Computed values

1. trigonal Hg2Zn4S3Se3 in No. 156, +2% uniaxial strain along [0001]: DFT (r2SCAN) (remark: without LO-TO splitting) top zone-centre optical mode 324 cm⁻¹
2. orthorhombic Zr2NiAl in No. 25: PET-OMat-S (machine-learned potential) (remark: without LO-TO splitting) top zone-centre optical mode 346 cm⁻¹
3. tetragonal BaTa2O6 in No. 123: DFT-LDA (remark: without LO-TO splitting) top zone-centre optical mode 900 cm⁻¹
4. monoclinic Sn4S2SeTe in No. 8: PET-OMAD-S (machine-learned potential) (remark: without LO-TO splitting) top zone-centre optical mode 185 cm⁻¹
5. gamma-TiCu in No. 129: PET-OMAD-S (machine-learned potential) (remark: without LO-TO splitting) top zone-centre optical mode 304 cm⁻¹
6. tetragonal Li2MgGeTe4 in No. 82: DFT (PBEsol) (remark: without LO-TO splitting) top zone-centre optical mode 341 cm⁻¹
7. hexagonal KBrCl2 in No. 194: DFT (PBEsol) (remark: without LO-TO splitting) top zone-centre optical mode 308 cm⁻¹
8. tetragonal Rb2SeCl4IBr in No. 107, +0.75% shear strain between [100] and [001]: DFT (r2SCAN) (remark: without LO-TO splitting) top zone-centre optical mode 264 cm⁻¹
9. trigonal PbCd3S2Te2 in No. 156: DFT (r2SCAN) (remark: without LO-TO splitting) top zone-centre optical mode 252 cm⁻¹
10. In3AlSb2As2 in R3m, -1.2% biaxial strain in the (0001) plane: DFT (PBEsol) (remark: without LO-TO splitting) top zone-centre optical mode 338 cm⁻¹
11. GeSi7 in Cm, -0.8% biaxial strain in the (001) plane: Tersoff (force field) (remark: without LO-TO splitting) top zone-centre optical mode 538 cm⁻¹
12. YTi2TaO8 in I-4m2: PET-OMat-S+D3(BJ) (machine-learned potential) (remark: without LO-TO splitting) top zone-centre optical mode 884 cm⁻¹
13. La2CoRh2Ni in C2/m, +1.6% uniaxial strain along [010], other dimensions held: MACE-MPA-0 (machine-learned potential) (remark: without LO-TO splitting) top zone-centre optical mode 201 cm⁻¹
14. L12 TiCo3 in Pm-3m, -1.2% biaxial strain in the (111) plane: DFT (r2SCAN) (remark: doubtful; without LO-TO splitting) top zone-centre optical mode 314 cm⁻¹
15. 1T-HfS2 in P-3m1, +1% biaxial strain in the (0001) plane: PET-OMat-S+D3(BJ) (machine-learned potential) (remark: without LO-TO splitting) top zone-centre optical mode 333 cm⁻¹; vs expt.: unstrained HfS2 (P-3m1): highest zone-centre phonon 338 cm⁻¹ (Raman at room temperature)
16. monoclinic Sc2Se3 in No. 11: DFT (PBEsol) (remark: without LO-TO splitting) top zone-centre optical mode 308 cm⁻¹
17. monoclinic CaGaH5 in No. 4, +2% biaxial strain in the (001) plane: SevenNet-l3i5 (machine-learned potential) (remark: without LO-TO splitting) top zone-centre optical mode 2004 cm⁻¹
18. r-BN, at 3 GPa: rev-vdW-DF2 (remark: without LO-TO splitting) top zone-centre optical mode 1359 cm⁻¹; vs expt.: BN (rhombohedral, ABC stacking, R3m) at ambient pressure: highest zone-centre phonon 1366 cm⁻¹ (powder, Raman spectroscopy)
19. SrAgSCl in P4/nmm, +1.2% uniaxial strain along [001]: DFT (PBEsol) (remark: without LO-TO splitting) top zone-centre optical mode 271 cm⁻¹
20. trigonal Rh3NiGa2 in No. 164, +1.5% shear strain between [0001] and [11-20]: DFT (r2SCAN) (remark: without LO-TO splitting) top zone-centre optical mode 244 cm⁻¹
21. monoclinic AuGeAs2 in No. 12: hybrid DFT (HSE06) (remark: without LO-TO splitting) top zone-centre optical mode 262 cm⁻¹
22. tetragonal Li2HgSnTe4 in No. 121: DFT (r2SCAN) (remark: without LO-TO splitting) top zone-centre optical mode 328 cm⁻¹
23. orthorhombic RbO2Cl in No. 63, +1% biaxial strain in the (001) plane, other dimensions held: r2SCAN+D4 (remark: without LO-TO splitting) top zone-centre optical mode 829 cm⁻¹
24. Ga7P3As2Sb2 in R3m, +1.2% shear strain between [11-20] and [0001]: DFT (PBEsol) (remark: without LO-TO splitting) top zone-centre optical mode 361 cm⁻¹
25. rhombohedral CaZnGa2 in No. 166: DFT (PBEsol) (remark: without LO-TO splitting) top zone-centre optical mode 211 cm⁻¹
26. InGaS3 in Cmc21: MACE-MPA-0+D3(BJ) (machine-learned potential) (remark: without LO-TO splitting) top zone-centre optical mode 370 cm⁻¹
27. hexagonal Sr2AuCuAs2 in No. 187: DFT (PBEsol) (remark: without LO-TO splitting) top zone-centre optical mode 192 cm⁻¹
28. trigonal Lu2O2Te in No. 164, +1% biaxial strain in the (10-10) plane: hybrid DFT (HSE06) (remark: without LO-TO splitting) top zone-centre optical mode 472 cm⁻¹
29. monoclinic SnGe3SeTe3 in No. 6, -0.5% biaxial strain in the (001) plane: r2SCAN+rVV10 (remark: without LO-TO splitting) top zone-centre optical mode 214 cm⁻¹
30. orthorhombic Sc2Ru2Al in No. 71, +1.6% biaxial strain in the (001) plane, other dimensions held: DFT (PBEsol) (remark: without LO-TO splitting) top zone-centre optical mode 344 cm⁻¹
31. orthorhombic GaAlPBi in No. 25: DFT (PBEsol) (remark: without LO-TO splitting) top zone-centre optical mode 381 cm⁻¹
32. monoclinic CH4 in No. 15, at 6 GPa: rVV10 (remark: without LO-TO splitting) top zone-centre optical mode 3149 cm⁻¹